First-principles data

CoMoTi [Ima2]; LDA; formation energy per atom: -0.24 eV atom⁻¹
Ag6InSn [P4/mmm], (001)-plane biaxial strain: +3%, cell clamped out of plane; PBE; calculated energy band gap: 0.00 eV
N2SnZn [Cm]; PBE; energy per atom referenced to the Pna21 atomic arrangement: 106.9 meV per atom
CPbTi2 MAX phase, (0001) in-plane biaxial strain of -0.75%; PBEsol; near-Fermi-level density of states (DOS, window half-width ≈ 0.2 eV): 0.512 states/eV per atom; total energy per atom referenced to zero strain: 2.190 meV per atom; half-trace of the in-plane stress tensor (compression negative): -2.492 GPa
CdCu2O4Sn [P-3m1], under uniaxial strain of -3% in the [1-100] direction; SevenNet-l3i5 (machine-learned potential); volume per atom: 15.0 Å³ per atom
CdI2, 2D slab, biaxial in-plane strain ε = +2%; HSEsol; VBM depth below vacuum: 7.13 eV
MoTa [Cmmm]; r²SCAN; near-Fermi-level density of states (DOS, window half-width ≈ 0.2 eV): 0.668 states/eV per atom; average Fermi velocity: 6.956 10⁵ m/s
MoSe2, 2D slab; PBE; VBM depth below vacuum: 5.32 eV
Mo3S7SeW [P3m1], (0001) in-plane biaxial strain of +1%; PBEsol; calculated energy band gap: 0.39 eV
CdMgSe3Zn [P3m1]; PET-OMAD-S+D3(BJ) (machine-learned potential); K0: 56 GPa
PbSr [Cmcm], under uniaxial strain of +1% in the [100] direction; PBEsol; cell parameter a: 5.089 Å; b-axis length: 12.17 Å; cell parameter along the c axis: 4.599 Å; crystal density: 6.878 g cm⁻³; mean nearest-neighbour distance: 3.257 Å; d_min(Sr–first shell): 3.426 Å [measured: PbSr (Cmcm): a = 5.018, b = 12.23, c = 4.648 Å (on the paper's own axes)]
AsNbO4 [Pna21], under uniaxial strain of +1.6% in the [001] direction; PBEsol (remark: doubtful); directionally averaged hole effective mass (harmonic mean): 4.849 m_e
Nb4AsP3 [C2], +1.2% uniaxial strain along [010]; PBE (remark: doubtful); near-Fermi-level density of states (DOS, window half-width ≈ 0.2 eV): 0.139 states/eV per atom
MgZnO2 [R-3m], +1% biaxial strain in the (0001) plane; PET-OMat-S (machine-learned potential); total energy per atom referenced to zero strain: 2.014 meV per atom; half-trace of the in-plane stress tensor (compression negative): 3.209 GPa
Cd3S2Se [P3m1]; PBEsol; conduction-band effective mass: 0.09 m_e
Al3Sn [Pm-3n]; PBE; volume per atom: 20.3 Å³ per atom
Bi2O2Te [R3m]; r2SCAN+rVV10; calculated energy band gap: 0.43 eV
HfNbSi4 [Amm2]; PET-MAD-S 1.6 (machine-learned potential); formation energy per atom: -0.50 eV atom⁻¹
STe2Zr3 [R32], (0001) in-plane biaxial strain of +1.6%; PBE; calculated energy band gap: 0.00 eV
WMo2N3 [P-6m2], -3% uniaxial strain along [0001], other dimensions held; LDA; calculated energy band gap: 0.00 eV
PbSe, 2D slab, constrained to the SnSe lattice; HSE06; calculated energy band gap: 1.53 eV
GaBP2 [P3m1], +1.6% biaxial strain in the (0001) plane, other dimensions held; PBEsol (remark: without LO-TO splitting); highest Γ-point phonon frequency: 697 cm^-1
cubic perovskite BaCrO3 [Pm-3m]; PBEsol (remark: not the ground state); crystal density: 6.709 g cm⁻³; mean nearest-neighbour distance: 2.105 Å; cell parameter a: 3.887 Å; average distance from the Cr site to its 6 nearest neighbors: 1.944 Å
Pt [Fm-3m]; PBE; volume per atom: 15.7 Å³ per atom [measured: volume 15.08 Å³/atom (diffraction)]
OS3Zn4 [Cm]; PBE+D3(BJ); volume per atom: 17.5 Å³ per atom
β-CSi, (110) in-plane biaxial strain of -1.5%; PBE+D4; volume per atom: 10.0 Å³ per atom [measured: unstrained CSi (F-43m): volume 10.35 Å³/atom (diffraction)]
BaFe2HfO6 [R32]; PBEsol; formation energy per atom: -2.13 eV atom⁻¹
Ba2Cu3LuO6 [P4/mmm], (110) in-plane biaxial strain of -1%; r²SCAN; near-Fermi-level density of states (DOS, window half-width ≈ 0.4 eV): 0.319 states/eV per atom; total energy per atom referenced to zero strain: 1.768 meV per atom; half-trace of the in-plane stress tensor (compression negative): -2.074 GPa
Sc2GeSnO6 [R3]; PBE; formation energy per atom: -2.37 eV atom⁻¹
Mg5O6Zn [Cmmm], pressure: 5 GPa; PBEsol; conduction-band effective mass: 0.33 m_e
SrCaZr2O6 [I-42m]; rigid-ion Morse (force field); lowest optical-branch frequency at the BZ center (negative for an imaginary mode): -120.0 cm^-1
Ba2O6ScTa [P4/mmm], uniaxial ε_[100] = +1.5%, ε⊥ = 0; PBE; calculated Eg^dir: 1.304 eV [measured: unstrained Ba2O6ScTa (Fm-3m): band gap 4.66 eV (powder, diffuse reflectance)]